Simulation summary

Compound; Space group; System; Method; Remark; Result; expt.
NbVMo; P3m1, trigonal; -; DFT-r2SCAN; -; mean atomic volume 16 A^3/atom; -
NbS₂; R-3m, rhombohedral; -; HSE06+D3(BJ); -; lowest ω_opt(Γ) (< 0 if imaginary) 238.4 cm-1; -
Ba₅MgS₆; C2/m, monoclinic; -; DFT-r2SCAN; -; mean atomic volume 31 A^3/atom; -
BeMg3SeTeS2; Cm; +1.6% uniaxial strain along [010], other dimensions held; DFT-r2SCAN; -; "lowest ω_opt(Γ) (< 0 if imaginary) 66.31 cm-1; mean clamped-ion dielectric constant 4.570; long-wavelength index of refraction (isotropic average) 2.138"; -
orthorhombic Cu2GeSe3; Imm2; -1% biaxial strain in the (001) plane; BEEF-vdW; -; calculated electronic band gap 0.0 eV; unstrained Cu2GeSe3 (Imm2): band gap 0.78 eV (direct)
rock-salt SnSe; Fm-3m, cubic; -4.5% axial strain in the [111] direction; optPBE-vdW; -; lowest ω_opt(Γ) (< 0 if imaginary) -44.83 cm-1; -
In₂GeSTe₂; P3m1, trigonal; -; DFT-PBEsol; -; E_form -0.2 eV atom⁻¹; -
SrSc₂O₄; Ama2, orthorhombic; -; HISS; -; calculated electronic band gap 5.7 eV; -
Pd₄Zn₂AgSn; P4/mmm, tetragonal; -; PET-OMAD-S (machine-learned potential); -; E_form -0.4 eV atom⁻¹; -
Cu₂In₂STe₂Se; P1, triclinic; -; DFT-r2SCAN; -; mean atomic volume 26 A^3/atom; -
V₆Mo; R-3, rhombohedral; (0001) plane strained biaxially by +3%; r²SCAN+rVV10; -; mean atomic volume 14 A^3/atom; -
Hf₆NbCr₂In₃; Cmmm, orthorhombic; -; LDA (VWN); -; electronic density of states near the Fermi level (within about 0.4 eV) 0.810 states/eV per atom; -
BaIrRhO6; P312; -; SevenNet-0 (machine-learned potential); -; "C44 26.43 GPa; Voigt-Reuss-Hill Poisson ratio ν_VRH 0.380; longitudinal acoustic velocity (polycrystalline average) 4.228 km/s; transverse wave speed cT in a polycrystalline solid 1.862 km/s; ΘD (elastic) 250.9 K"; -
B1 ScSe; -; -; DFT-r2SCAN; -; "electronic density of states near the Fermi level (within about 0.2 eV) 0.604 states/eV per atom; mean Fermi speed 6.645 10⁵ m/s"; -
InGaPAs; R3m, rhombohedral; (0001) plane strained biaxially by -3%; CHGNet 0.3.0 (machine-learned potential); without LO-TO splitting; maximum zone-center phonon frequency (no LO-TO splitting) 251 cm-1; -
NaScCdH₆; P-6, hexagonal; -; SevenNet-l3i5 (machine-learned potential); -; "shear modulus (VRH average) 19.39 GPa; polycrystalline Young's modulus (Hill) 50.79 GPa; Voigt-Reuss-Hill Poisson ratio ν_VRH 0.310; longitudinal acoustic velocity (polycrystalline average) 4.681 km/s; transverse wave speed cT in a polycrystalline solid 2.457 km/s; ΘD (elastic) 371.1 K"; -
AgPb2Br5; C2/c; -; DFT-PBEsol; -; mean atomic volume 28 A^3/atom; volume 29.22 Å³/atom (diffraction)
LiInSe₂; P-4m2, tetragonal; -; vdW-DF-C09; -; mean atomic volume 26 A^3/atom; -
Ag₂VPO₆; C2/m, monoclinic; under biaxial strain of +2% in the (010) plane, other dimensions fixed; DFT-r2SCAN; -; "mean clamped-ion dielectric constant 4.426; long-wavelength index of refraction (isotropic average) 2.104"; -
Mg₄IrPtIn₂; P-6m2, hexagonal; -; rev-vdW-DF2; -; E_form -0.4 eV atom⁻¹; -
CsPt2Se3; R-3m; -; DFT-PBEsol; -; "lowest ω_opt(Γ) (< 0 if imaginary) 34.38 cm-1; κl,avg (300 K) 1.713 W/(m·K); 300 K lattice thermal conductivity (LTC) transverse to the c axis 2.401 W/(m·K); c-axis lattice thermal conductivity at room temperature 0.337 W/(m·K); mean κ_lat of the monoisotopic crystal at room temperature 1.778 W/(m·K)"; -
NbRu₄Mo; P-6m2, hexagonal; -; DFT-PBEsol; -; "ρλ figure of merit for basal-plane transport 17.12 10⁻¹⁶ Ω m²; c-axis resistivity scaling figure of merit (ρ0λ) 10.18 10⁻¹⁶ Ω m²; Voigt-Reuss-Hill Poisson ratio ν_VRH 0.317; longitudinal acoustic velocity (polycrystalline average) 6.309 km/s; transverse wave speed cT in a polycrystalline solid 3.268 km/s; ΘD (elastic) 447.5 K"; -
Mn₂FeHf₃Sb₆; P-31m, trigonal; -; WC; -; net spin moment 0.9 μB/atom; -
CS14; R-3m; at 3 GPa; SevenNet-0+D3(BJ) (machine-learned potential); -; lowest ω_opt(Γ) (< 0 if imaginary) 40.96 cm-1; -
MgZn₄Te₃Se₂; P1, triclinic; -; DFT-HSE06; doubtful: it includes the strain energy of another functional's geometry; energy of mixing ΔE_mix (reference states: MgZn₄Se₅ and MgZn₄Te₅, both in space group I-4) 20.20 meV per atom; -
CaCoPtO₆; P312, trigonal; -; DFT-r2SCAN; -; "calculated density 5.982 g/cc; average nearest-neighbour interatomic distance 1.912 Å; lattice parameter a 5.010 Å; c-axis lattice parameter 4.982 Å; average Co-site bond length (6 nearest neighbors) 1.843 Å"; -
YAlF₆; Fm-3m, cubic; (001) plane strained biaxially by +1.5%; revTPSS; -; calculated smallest direct gap 7.654 eV; -
YAl₃O₆; R3, rhombohedral; +1.5% axial strain in the [0001] direction; PET-OMAD-S (machine-learned potential); -; mean atomic volume 10 A^3/atom; -
Ta₂RuCN₂; Pm, monoclinic; -; DFT-PBEsol; -; E_form -0.3 eV atom⁻¹; -
Na3WO3F3; R3; -; DFT (LDA); -; E_form -2.7 eV atom⁻¹; -
Cr3MnSn2; P4mm; -; DFT (LDA); -; mean atomic volume 13 A^3/atom; -
CaInLiS₃; C2/m, monoclinic; -; DFT-r2SCAN; -; average In-site bond length (6 nearest neighbors) 2.636 Å; -